DFT (PBEsol) predicts that Cd4HgS5 (cadmium mercury sulfide) (#160) has an incompressibility of 62 GPa.
PET-MAD-S 1.6 (machine-learned potential) gives a neutral niobium-on-titanium antisite (14-fold site) in Ti-Nb compound Ti5Nb (#191) (36-atom supercell, Ti-rich conditions) an E_form of 0.16 eV.
PBE+D3(BJ) gives substitutional antimony on the selenium site in VSe2 (vanadium selenide) (#164) ((0001)-oriented, in-plane biaxial strain of +1.5%, 1 of 16 sites doped) a length of lattice vector a of 3.342 Å, a lattice constant c of 5.896 Å, an average nearest-neighbor distance at the 3-coordinate dopant site of 2.741 Å and a relative variation of the volume per atom of -0.320 %.
rev-vdW-DF2 gives a MnP-type PdSi(100) slab (5.5 Å thick layer) a DOS within ~0.2 eV of EF of 0.515 states/eV per atom.
DFT-LDA predicts that the (100) surface plane of argutite (GeO2) (6.6 Å thick layer) has an ionization potential (IP) of 8.76 eV.
DFT-LDA predicts that an atomically thin sheet of Ga2TeSe (#160) (thickness of 3 layers) (remark: doubtful) has an ionization potential (IP) of 4.61 eV.
Stillinger-Weber (force field) predicts that Zn2Hg3SeTe4 (#160) has a cell volume per atom of 30.2 Å³/atom.
DFT (PBEsol) gives a neutral H interstitial in AlCu (P4/mmm) (32-atom cell) a DOS within ~0.4 eV of EF of 0.299 states/eV per atom.
DFT (PBEsol) predicts that a (10-10)-oriented film of Pt-Sn compound PtSn (approximately 7 Å thick, with In on the outermost Sn sites) has a DOS within ~0.2 eV of EF of 0.397 states/eV per atom.
HSE06@PBE gives CdZnTe2 (cadmium zinc telluride) (#156) a calculated minimum direct band gap of 1.340 eV.
DFT-LDA predicts that the (100) surface of Cu2As (P4/nmm) (9.6 Å film) has a DOS within ~0.2 eV of EF of 0.323 states/eV per atom.
HSE06@PBE gives the (001) surface of AlN (Fm-3m) (4.0 Å film) a calculated minimum direct band gap of 4.184 eV. As measured, AlN (F-43m) has a smallest direct gap of 5.93 eV (film, spectroscopic ellipsometry).